| compound | symmetry | system | theory | result | observed |
|---|---|---|---|---|---|
| SrAlNbO₅ (strontium aluminum niobium oxide) | C2/c, monoclinic | substitutional tantalum on the niobium site, on 1 of 4 sublattice sites | WC | theoretical widest gap near the Fermi level 3.363 eV; theoretical gap between filled and empty levels 3.363 eV | - |
| 1T-tin diselenide | P-3m1, trigonal | substitutional lead on the tin site, on 1 of 9 sublattice sites | MS-PBEl | theoretical widest gap near the Fermi level 0.204 eV; theoretical gap between filled and empty levels 0.204 eV | SnSe2 (P-3m1): band gap = 1.03 eV (n-type) |
| digallium pentatelluride (Ga₂Te₅) | I4/m, tetragonal | substitutional manganese on the tellurium site (4-fold site), on 1 of 20 sublattice sites | DD-r²SCANH | theoretical widest gap near the Fermi level 1.295 eV; theoretical gap between filled and empty levels 1.295 eV; net spin moment of the cell 5 μB; largest spin moment on one atom 4.699 μB | Ga2Te5 (I4/m): smallest direct gap = 1.36 eV (film, optical absorption corrected for scattering) |
| tetradymite-type Bi₂Se₂Te | - | - | DFT (LDA) | theoretical widest gap near the Fermi level 0.616 eV; theoretical gap between filled and empty levels 0.616 eV | Bi2Se2Te (alloy, R-3m): band gap = 0.25 eV (ARPES at 10-80 K) |
| Si₃CGe₂ | C222₁, orthorhombic | - | hybrid DFT (HSE06) | theoretical widest gap near the Fermi level 0.847 eV; theoretical gap between filled and empty levels 0.847 eV | - |
| W₂MoS₄Se₂ | P-6m2, hexagonal | - | rVV10 | theoretical widest gap near the Fermi level 0.952 eV; theoretical gap between filled and empty levels 0.952 eV | - |
| zincblende aluminum phosphide | F-43m, cubic | substitutional chlorine on the phosphorus site, on 1 of 27 sublattice sites | PBE0-1/3 | theoretical widest gap near the Fermi level 2.467 eV | undoped AlP (F-43m): band gap = 2.45 eV (300 K, indirect) |
| In2Ga2SSe3 | P1 | - | HSE06+D3(BJ) | theoretical widest gap near the Fermi level 1.370 eV; theoretical gap between filled and empty levels 1.370 eV | - |
| Ba2LuSbO6 | Fm-3m | neutral He interstitial, 40-atom cell | HISS | theoretical widest gap near the Fermi level 6.384 eV; theoretical gap between filled and empty levels 6.384 eV | - |
| Cs2CoS2F | P-3m1 | - | hybrid DFT (HSE06) | theoretical widest gap near the Fermi level 2.126 eV; theoretical gap between filled and empty levels 2.126 eV | - |
| Ge₃Si | P3m1, trigonal | substitutional boron on the silicon site (site 1 of 4), on 1 of 12 sublattice sites | DFT (LDA) | theoretical widest gap near the Fermi level 0.231 eV; theoretical gap between filled and empty levels 0.000 eV | - |
| WMoS₃Te | R3m, rhombohedral | neutral tellurium vacancy, 54-site supercell | HSE06+D3(BJ) | theoretical widest gap near the Fermi level 0.900 eV; theoretical gap between filled and empty levels 0.900 eV | - |